Calculated properties

According to HSE06, TlSe-type In0.5Ga0.5Te (ε_[100] = +3%, uniaxial) has a calculated E_gap of 0.3 eV.

At the r2SCAN level, Ga3PAs2 in P-3m1 (on the lattice of In3PAs2) shows an average nearest-neighbor distance of 2.739 Å and a mean Ga-site bond distance (CN = 6) of 2.815 Å.

According to PBEsol, D019 Ni3In ((0001) plane strained biaxially by +1.5%) has an electronic density of states near the Fermi level (within about 0.2 eV) of 1.088 states/eV per atom, a degree of spin polarisation around EF of -37.19 %, a maximum local spin moment of 0.174 μB, a strain energy of 4.606 meV/atom and a direction-averaged in-plane stress σip (positive for tension) of 4.021 GPa.

According to r2SCAN, intermetallic TiAuGa in P-6m2 has a heat of formation of -0.5 eV per atom.

According to rev-vdW-DF2, the tantalum selenide TaSe2 in R-3m ((0001) plane strained biaxially by +1.6%) has an electronic density of states near the Fermi level (within about 0.2 eV) of 0.586 states/eV per atom, an average Fermi velocity of 4.607 10⁵ m/s, a strain energy of 4.605 meV/atom and a direction-averaged in-plane stress σip (positive for tension) of 2.149 GPa.

According to r2SCAN, Ga2Sb2NP3 in P3m1 (at the lattice parameters of Ga2Al2NP3) has a calculated E_gap of 0.0 eV.

According to MN12-SX, the silver lanthanum oxide AgLaO2 in R-3m has a calculated minimum vertical band gap of 4.022 eV.

According to PBEsol+U, wolframite-type NiMoO4 in P2/c (ε_[010] = -0.8%, uniaxial) has a magnetization M of 0.3 μB/atom.

In the lab, unstrained CoPt3 (Pm-3m) shows a volume of 14.06 Å³/atom (diffraction). At the PBEsol level, CoPt3 in Pm-3m (+0.75% uniaxial strain along [110]) shows a V/N of 14 Å³/atom.

According to r2SCAN, intermetallic PtFe6Ni7 in P4/mmm (3 GPa) has a V/N of 11 Å³/atom.

Experiment gives SnSe (orthorhombic GeS type, Pnma) at ambient pressure a band gap of 0.9 eV. According to MGGAC, rock-salt SnSe (2 GPa) has a calculated E_gap of 0.0 eV.

Measurements on C14H10N2 (P21/c) at ambient pressure find a volume of 9.51 Å³/atom (296 K, diffraction). According to PBEsol+D3, C14H10N2 in P21/c (at 0.5 GPa) has a V/N of 8 Å³/atom.

According to r2SCAN, the platinum sulfide Pt4S in P-42_1c (10 GPa) has a V/N of 15 Å³/atom.

At the r2SCAN level, WIn2OF5 in I4mm shows a V/N of 18 Å³/atom.

According to r2SCAN, delafossite CuAlO2 in R-3m (ε_[0001] = -1%, uniaxial) has an average electron effective mass of 0.74 mₑ.

Measurements on CuAsS (Pnma) find a formation enthalpy of -64.3 kJ/mol (at 298 K, by electromotive force measurements). At the r2SCAN level, CuAsS in Pbcn shows a heat of formation of -0.2 eV per atom.

At the PET-OMat-S (machine-learned potential) level, SbAl2B2As5 in R3m shows a V/N of 21 Å³/atom.

At the HSE06 level, intermetallic Pd4Ag2ZnGa in P4/mmm shows a bulk modulus K of 132 GPa.

According to r2SCAN, SnPb2STe2 in Imm2 has an average electron effective mass of 0.16 mₑ.

According to r2SCAN, intermetallic YPt7 in Fm-3m has a heat of formation of -0.5 eV per atom.

According to rev-vdW-DF2, the zirconium titanium telluride Zr2TiTe6 in C2/m has an electronic density of states near the Fermi level (within about 0.2 eV) of 0.368 states/eV per atom.

At the PBEsol level, TiMo2Si3Ge3 in C2 (+1.2% uniaxial strain along [010]) shows a V/N of 14 Å³/atom.

At the rMS-RPBEl level, the silver gold cadmium antimonide Ag7AuCd2Sb in Cm shows an electronic density of states near the Fermi level (within about 0.4 eV) of 0.267 states/eV per atom.

According to MACE-MPA-0 (machine-learned potential), ordered Ag2Si0.5Ge0.5S3 in P1 (ε_[100] = -1%, uniaxial) has a V/N of 22 Å³/atom.

At the optB86b-vdW level, intermetallic MnRh2In in P4/mmm shows an electronic density of states near the Fermi level (within about 0.2 eV) of 0.657 states/eV per atom, an average Fermi velocity of 2.415 10⁵ m/s, a degree of spin polarisation around EF of 70.18 % and a maximum local spin moment of 3.518 μB.

According to r2SCAN, intermetallic MnPd2 in Cmcm (at the lattice parameters of MnFe2) has a magnetization M of 1.2 μB/atom.

According to PBEsol, Si5C2Sn3 in Cm has a heat of formation of 0.3 eV per atom.

At the MACE-MPA-0 (machine-learned potential) level, intermetallic CoAu3Sn4 in P-3m1 shows a heat of formation of -0.1 eV per atom.

According to PBEsol, InAlPBi in P3m1 has a bulk modulus K of 48 GPa.

At the PET-OMat-S (machine-learned potential) level, Sc5Sb4Se in I4/m shows a c44 of 23.80 GPa, a VRH Poisson's ratio of 0.273, an isotropic aggregate VP of 4.644 km/s, an isotropic aggregate VS of 2.594 km/s and an elastic-constant Debye temperature TD of 295.7 K.

At the PBEsol+SOC level, the silver cobalt iodide Ag2CoI4 in P-42m (uud spin arrangement) shows a maximum local spin moment of 2.246 μB, a highest atom-resolved orbital moment mL in absolute value of 0.232 μB and an energy relative to the state initialized with parallel spins of -5.944 meV per Co atom.

According to HSE06, Cd5OTe4 in I-4m2 has a calculated minimum vertical band gap of 1.234 eV.